Calculated properties

According to PET-OMAD-S (machine-learned potential), In2B4P3Sb3 (P3m1) has a volume of 19 Å³/atom.

According to PBEsol, VW3CN3 (Pmm2) has a volume of 10 Å³/atom.

At the PBEsol level, TiZn2 (P-62m) shows a volume of 14 Å³/atom. When TiZn2 (P63/mmc) is measured, the volume is 15.19 Å³/atom (diffraction).

According to r²SCAN, CdZn3S4 (R3m) (at 1.5 GPa) has a volume of 21 Å³/atom.

According to r²SCAN, Sr2Ni2In3Sn3 (C2) has a volume of 24 Å³/atom.

At the HSE06 level, BaSrIn4O8 (P-31m) shows a volume of 18 Å³/atom.

At the PBEsol level, BaCdOSe (P63mc) shows a volume of 25 Å³/atom.

At the PET-OMat-S (machine-learned potential) level, NiO2F (C2221) shows a volume of 11 Å³/atom.

At the EAM (force field) level, TaW3 (Immm) (-2% biaxial strain in the (001) plane) shows a volume of 16 Å³/atom.

According to r²SCAN, CdZnSe2 (I-42d) has a volume of 26 Å³/atom.

At the r2SCAN+D3(BJ) level, Te2Se (R3m) (-3% biaxial strain parallel to (0001)) shows a volume of 30 Å³/atom.

According to Stillinger-Weber (force field), HgZn3S4 (P-4m2) has a volume of 21 Å³/atom.

According to SevenNet-l3i5 (machine-learned potential), NbAl (P213) has a volume of 18 Å³/atom.

At the WC level, CaFeC (P4/nmm) shows a volume of 16 Å³/atom.

At the PBEsol level, CdZn3O4 (P-4m2) shows a volume of 13 Å³/atom.

According to MACE-MPA-0 (machine-learned potential), Cd2PdCuP2 (P-6m2) has a volume of 18 Å³/atom.